Simulation summary

1. Y2W3O12 in P-1, #2, compare: structure: DFT-PBEsol V_PBEsol 16.41 Å3/atom, PBEsol formation enthalpy ΔH_f at 0 K -2.664 eV per atom [lab value: Y2W3O12 (Pbcn): formation enthalpy -4740 kJ/mol, or -2.89 eV/atom]
2. D1a WNi4, compare: elements: DFT-PBEsol V_PBEsol 11.27 Å3/atom, PBEsol formation enthalpy ΔH_f at 0 K -0.133 eV per atom [lab value: volume 11.67 Å³/atom (diffraction)]